Crystal & Symmetry & System & experiment & Functional & Remark & Result \\
\hline
CsRb3Pd2H8 & P-4 & - & - & r²SCAN & - & atomic volume 21.9 Å3/atom \\
Fe2TlSe2 & I4/mmm & (100) facet, film thickness 7.2 Å & - & HSE06 & doubtful & electron work function 3.71 eV \\
AgCrP2S6 & P2/c & - & a = 6.747, b = 10.633, c = 5.886 Å (single crystal, 300 K, single-crystal X-ray diffraction, on the paper's own axes) & r2SCAN+rVV10 & not the ground state & unit cell dimension a 6.778 Å; b-axis length 10.57 Å; lattice parameter c 5.919 Å \\
ScAg2Zn & P4mm & (110) facet, film thickness 11.7 Å & - & PBEsol & - & surface energy per unit area 1.09 J/m² \\
Ru5Ir4 & I4/mmm & (100) facet, film thickness 8.0 Å & - & PBEsol & - & surface energy per unit area 3.45 J/m² \\
Hf3Zr2CN4 & C2/m & Pb_Zr defect, site fraction 1/6 & - & PET-OMat-S (machine-learned potential) & - & substitution energy 6.99 eV \\
Sr2Bi2O5 & Pnma & Si_Bi defect (site 2 of 2), site fraction 1/8 & - & HSE06 & doubtful: it includes the strain energy of another functional's geometry & substitution energy -2.99 eV \\
Sr2SbSnAs & P-1 & - & - & r²SCAN & - & unit cell dimension a 4.518 Å; b-axis length 7.123 Å; lattice parameter c 11.28 Å \\
Hf4SbAs & Cmcm & - & - & PBEsol & - & density of states within about 0.4 eV of the Fermi energy 0.586 states/eV per atom; mixing enthalpy with respect to I4/mmm Hf2As and I4/mmm Hf2Sb 33.76 meV/atom \\
RbInP & C2/m & (010) facet, film thickness 6.2 Å & - & r²SCAN & - & surface energy per unit area 0.51 J/m² \\
Sr3Ru4Sn4 & I-43m & Pb_Sn defect, 25% Pb doping & - & r²SCAN & - & density of states within about 0.4 eV of the Fermi energy 0.667 states/eV per atom \\
Ag3Cu4 & R-3m & (11-20) facet, film thickness 6.8 Å & - & r²SCAN & doubtful: the k-mesh, or the interpolation on it, may be too coarse & density of states within about 0.2 eV of the Fermi energy 0.327 states/eV per atom \\
Ce2InGe2 & P4/mbm & neutral Ce vacancy, 30-atom cell & - & PBEsol & - & average outward breathing displacement of the defect's nearest neighbours -0.027 Å; maximum displacement of a host atom from its unrelaxed position 0.089 Å \\
ordered In0.875Al0.125P & Fmm2 & neutral O_i defect, 32-atom supercell, elemental reference states & - & r2SCAN+rVV10 & - & defect formation energy -2.27 eV \\
FeCoNi & - & (001) film, ~11 Å thick, indexed on the ordered crystal's axes & - & HSE06 & - & calculated band-gap energy 0.00 eV \\
SnGe8C & R3m & - & - & PET-MAD-S 1.6 (machine-learned potential) & - & atomic volume 21.8 Å3/atom \\